DFT results

1. Cd2OS (No. 156), at 1 GPa: r2SCAN lowest ω_opt(Γ) (< 0 if imaginary) 39.78 cm^-1
2. V2PdSi2 (No. 71), using the Ti2PdSi2 cell parameters: HSE03 calculated energy gap 0.00 eV
3. CeFeGe3 (I4mm): CHGNet 0.3.0 (machine-learned potential) volume per atom 18.2 Å^3/atom
4. ordered In0.25Ga0.75P0.5Sb0.5 (No. 5): HSE06 formation energy per atom -0.31 eV atom⁻¹
5. Sn4SiGe3 (Cm): HSE06 ΔE_mix vs. P-6m2 SnGe and P-6m2 SnSi 2.915 meV/atom
6. Sr2Pd (No. 139): PBEsol resistivity ρ at 300 K 20.5 μΩ-cm
7. CGe2Si5 (No. 121), +1.5% shear deformation between [110] and [001]: GFN1-xTB (tight binding) (remark: without LO-TO splitting) highest Γ-point phonon frequency 521 cm^-1
8. NaAlAsH (No. 186): HSE06 (remark: without LO-TO splitting) highest Γ-point phonon frequency 1668 cm^-1
9. AuAlSe2 (No. 115): TASK directional harmonic mean hole mass ⟨1/mh*⟩⁻¹ 0.330 m_0
10. Ti4ZnInO2 (No. 187), +2.4% biaxial (10-10) strain at constant perpendicular cell length: HISS average DOS within approximately ±0.2 eV of the Fermi level 0.465 states/eV per atom, strain energy 17.93 meV/atom, average of the two in-plane principal stresses (tension taken as positive) 8.380 GPa
11. KLi4NBr2 (No. 166): r2SCAN directional harmonic mean hole mass ⟨1/mh*⟩⁻¹ 1.122 m_0
12. TiHf2B6 (No. 191): PBEsol (remark: without LO-TO splitting) highest Γ-point phonon frequency 891 cm^-1
13. full-Heusler ZrRu2Sn, under biaxial strain of +0.5% in the (001) plane: r2SCAN (remark: without LO-TO splitting) highest Γ-point phonon frequency 215 cm^-1
14. Heusler MnFe2Si: PBEsol average DOS within approximately ±0.2 eV of the Fermi level 0.996 states/eV per atom, avg. Fermi velocity vF 1.356 10⁵ m/s, spin polarization ratio near the Fermi energy 98.13 %, maximum local spin moment 2.412 Bohr magnetons
15. LaTaPO (P4/nmm): MACE-MPA-0 (machine-learned potential) lowest ω_opt(Γ) (< 0 if imaginary) 30.56 cm^-1
16. wurtzite BeTe (No. 186), under biaxial strain of +2.4% in the (0001) plane: r2SCAN strain energy 11.38 meV/atom, average of the two in-plane principal stresses (tension taken as positive) 3.215 GPa
17. BaSrBi2O2S3 (No. 8): PBEsol bulk modulus K 48 GPa
18. CaAuAgGe2 (I-4m2), on the lattice of CaAuCuGe2: PBEsol (remark: without LO-TO splitting) highest Γ-point phonon frequency 302 cm^-1
19. RuCu2Ti (No. 216): PET-OMat-S (machine-learned potential) volume per atom 13.5 Å^3/atom
20. GaNbO4 (No. 216): optB88-vdW lowest ω_opt(Γ) (< 0 if imaginary) -69.28 cm^-1
21. BaCdO2 (No. 152): r2SCAN volume per atom 19.6 Å^3/atom; vs observed: BaCdO2 (Pnma): volume 16.86 Å³/atom (diffraction)
22. ZnIn2SnO6 (No. 146): r2SCAN a 5.398 angstrom, c lattice constant 14.33 angstrom, density ρ 7.023 g/cm³, nearest-neighbor distance averaged over all atoms 2.052 angstrom, minimum first-shell coordination distance d_min of Zn 2.031 angstrom, longest Zn bond length in the first coordination shell 2.031 angstrom
23. MgAuPdZn (No. 216): HSE06 average DOS within approximately ±0.2 eV of the Fermi level 0.266 states/eV per atom, avg. Fermi velocity vF 13.03 10⁵ m/s
24. YZrIr2Al (No. 119), +2.4% strain along [001], no Poisson relaxation: PET-OMat-S (machine-learned potential) (remark: without LO-TO splitting) highest Γ-point phonon frequency 325 cm^-1
25. AlRu (No. 123): r2SCAN average DOS within approximately ±0.4 eV of the Fermi level 0.723 states/eV per atom, Drude plasma energy ħω_p averaged over directions 8.013 eV, in-plane Drude plasma frequency 8.004 eV, c-axis Drude plasma frequency 8.033 eV, (ρλ)_avg over directions 5.560 10⁻¹⁶ Ω m², basal-plane ρλ 5.566 10⁻¹⁶ Ω m²
26. ordered PtSe0.25S0.75 (No. 121): r2SCAN (remark: doubtful) directional harmonic mean hole mass ⟨1/mh*⟩⁻¹ 0.487 m_0
27. PbS (No. 11), at 1.5 GPa: HSE06 calculated Eg^dir 1.298 eV; vs observed: PbS (rocksalt, Fm-3m) at ambient pressure: smallest direct gap 0.41 eV (300 K)
28. ordered Sn0.6Ge0.4S2 (No. 164), under biaxial strain of -0.8% in the (0001) plane: HSE06 calculated Eg^dir 1.850 eV
29. ordered Cd0.25Zn0.75S0.75Se0.25 (No. 160), +1.5% shear deformation between [0001] and [11-20]: SCAN calculated energy gap 1.67 eV
30. BaAg2GeSSe3 (No. 1): evGW0@r²SCAN calculated energy gap 1.36 eV
31. ordered AuSI0.25Br0.75 (No. 1): rVV10 bulk modulus K 27 GPa
32. Heusler ScCu2In (No. 225), +2% biaxial (001) strain at constant perpendicular cell length: PBEsol (remark: without LO-TO splitting) highest Γ-point phonon frequency 224 cm^-1